Simulation summary

Task: estimate the PBE+D3 result for Ga5AlN6 [Cm].
Answer: theoretical band-gap energy 2.03 eV

Q: What does PBE+D3(BJ) give for WMoS2Se2 [P3m1] (under biaxial strain of +3% in the (0001) plane)?
A: The theoretical band-gap energy is 0.40 eV.
Experimentally, WMoS2Se2 (alloy, P63/mmc) has an optical gap of 1.74 eV (nanostructure, UV-Vis absorbance).

Task: estimate the PBE+U result for Gd2Ni17Si9 [Fmmm].
Answer: formation energy -0.59 eV atom⁻¹

Task: estimate the DFT (LDA) result for cubic Li3Bi [Fm-3m].
Answer: polycrystalline shear modulus in the Voigt-Reuss-Hill approximation 27.06 GPa, VRH-averaged elastic modulus E 63.97 GPa, C11 48.28 GPa, C12 26.16 GPa and C44 48.49 GPa

Q: What does EAM (force field) give for Nb?
A: The energy relative to fcc is -187.0 meV atom⁻¹.

Q: What does DFT (r2SCAN) give for Mg2GeO4 [P-3m1] (+1.6% strain applied along the [11-20] axis)?
A: The elastic strain energy is 1.151 meV atom⁻¹ and the σ_uniaxial (tensile > 0) is 2.274 GPa.

Task: estimate the DFT (r2SCAN) result for SrMnSi [P4/nmm] (in the unit cell of CaMnSi).
Answer: magnetic moment per atom 0.82 Bohr magnetons per atom

Task: estimate the DFT (PBEsol) result for InSc2N3 [Immm].
Answer: density ρ 5.853 g/cm^3, mean nearest-neighbour distance 2.225 Å, a 3.220 Å, length of lattice vector b 4.540 Å, c lattice constant 9.579 Å and average distance from the In site to its 6 nearest neighbors 2.310 Å

Task: estimate the DFT (LDA) result for AgCu2Sn [P-6m2].
Answer: D(E) averaged from about 0.2 eV below to about 0.2 eV above EF 0.397 states/eV per atom and mean Fermi speed 9.772 10⁵ m/s

Task: estimate the DFT (PBE) result for PbCdSeTe [R3m].
Answer: formation energy -0.42 eV atom⁻¹

Task: estimate the SCAN result for Mo2Pt3 [P-3m1].
Answer: D(E) averaged from about 0.2 eV below to about 0.2 eV above EF 1.108 states/eV per atom

Q: What does MACE-MPA-0+D3(BJ) (machine-learned potential) give for SnSrTi2O6 [Fm-3m]?
A: The bulk modulus K is 193 GPa.

Q: What does DFT (r2SCAN) give for Ca2BiTaO6 [I4/m]?
A: The CBM effective mass is 0.66 m_0.

Task: estimate the PET-OMAD-S (machine-learned potential) result for Mg4HfSiO8 [C2/m] (-2% strain applied along the [010] axis).
Answer: mean atomic volume 10.6 A^3/atom

Task: estimate the DFT (PBE) result for Sc2TiSiO7 [Cm] (-3.6% biaxial strain in the (001) plane, other dimensions held).
Answer: elastic strain energy 37.64 meV atom⁻¹ and average in-plane stress (tensile positive) -13.73 GPa

Q: What does DFT (PBEsol) give for Ge2N2O [Cmc21] (under biaxial strain of -2.4% in the (100) plane)?
A: The maximum first-shell bond length around oxygen is 1.781 Å and the (100) out-of-plane strain is 0.979 %.

Task: estimate the DFT (PBE) result for ScY2Al2N5 [R3m].
Answer: mean atomic volume 14.5 A^3/atom

Task: estimate the DFT (PBE) result for NbVO5 [Pmn21] (-3% strain applied along the [010] axis).
Answer: mean atomic volume 13.2 A^3/atom

Task: estimate the DFT (PBEsol) result for hexagonal FeGe [P6/mmm] (strained +3.6% in shear between [0001] and [1-100]).
Answer: D(E) averaged from about 0.2 eV below to about 0.2 eV above EF 0.769 states/eV per atom, DOS spin polarization near EF -56.40 %, maximum site-projected spin moment 1.348 Bohr magnetons, elastic strain energy 4.275 meV atom⁻¹ and shear component of the stress tensor 2.759 GPa
When unstrained FeGe (hexagonal, P6/mmm) is measured, the ordered moment is 1.67 μB (for Fe, 4.2 K).

Task: estimate the rev-vdW-DF2 result for Cr2OTeCl2 [Pmm2].
Answer: formation energy -0.83 eV atom⁻¹

Task: estimate the DFT (r2SCAN) result for L21 MnFe2Al (remark: not the ground state).
Answer: mean Fermi speed 1.867 10⁵ m/s and maximum site-projected spin moment 2.269 Bohr magnetons

Q: What does revTPSS give for FeCSe3 [R-3c]?
A: The magnetic moment per atom is 0.33 Bohr magnetons per atom.

Q: What does DFT (PBE) give for BaMnSb2 [I4/mmm] (remark: doubtful: it includes the strain energy of another functional's geometry)?
A: The formation energy is -0.53 eV atom⁻¹.

Q: What does HSE03 give for VO2 [I4/m]?
A: The maximum site-projected spin moment is 0.813 Bohr magnetons.

Task: estimate the rSCAN result for Pb2FeTaO6 [Pmm2] (+2% biaxial strain in the (010) plane) (remark: not the ground state).
Answer: maximum site-projected spin moment 4.119 Bohr magnetons
Experimentally, unstrained Pb2FeTaO6 (alloy, R3m) has an ordered moment of 3.08 μB (for Fe, 10 K, neutron powder diffraction).

Q: What does GFN1-xTB (tight binding) give for SiSn [Pmma]?
A: The mean atomic volume is 26.9 A^3/atom.

Q: What does rev-vdW-DF2 give for Sn4S2SeTe [Pmm2]?
A: The theoretical minimum vertical band gap is 0.398 eV.

Q: What does DFT (PBEsol) give for K2W3O9 [P-3m1] (-1.5% strain applied along the [11-20] axis)?
A: The a is 5.486 Å, the c lattice constant is 6.769 Å, the density ρ is 7.351 g/cm^3, the mean nearest-neighbour distance is 2.043 Å, the shortest O–neighbor distance in the first coordination shell is 1.923 Å and the maximum first-shell bond length around oxygen is 1.960 Å.

Q: What does DFT (PBEsol) give for ZrVSi2 [Pmmm] (on the lattice of ZrHfSi2)?
A: The mean nearest-neighbour distance is 2.721 Å and the average distance from the V site to its 12 nearest neighbors is 2.923 Å.

Q: What does DFT (PBE) give for Co2PAs2Cl [P21] (strained +1.2% in shear between [001] and [010]) (remark: doubtful: the average over energy may be far from the value at the Fermi level itself, and can even change the other way)?
A: The D(E) averaged from about 0.4 eV below to about 0.4 eV above EF is 0.339 states/eV per atom.

Q: What does HSE06@PBE give for In2AlP2As [Imm2] (in the unit cell of In2GaP2As)?
A: The theoretical band-gap energy is 1.96 eV.

Q: What does PBE+D3(BJ) give for NbS2Cl2 [C2/m] (-2.4% [100] uniaxial strain, lateral dimensions fixed)?
A: The elastic strain energy is 4.118 meV atom⁻¹ and the σ_uniaxial (tensile > 0) is -2.099 GPa.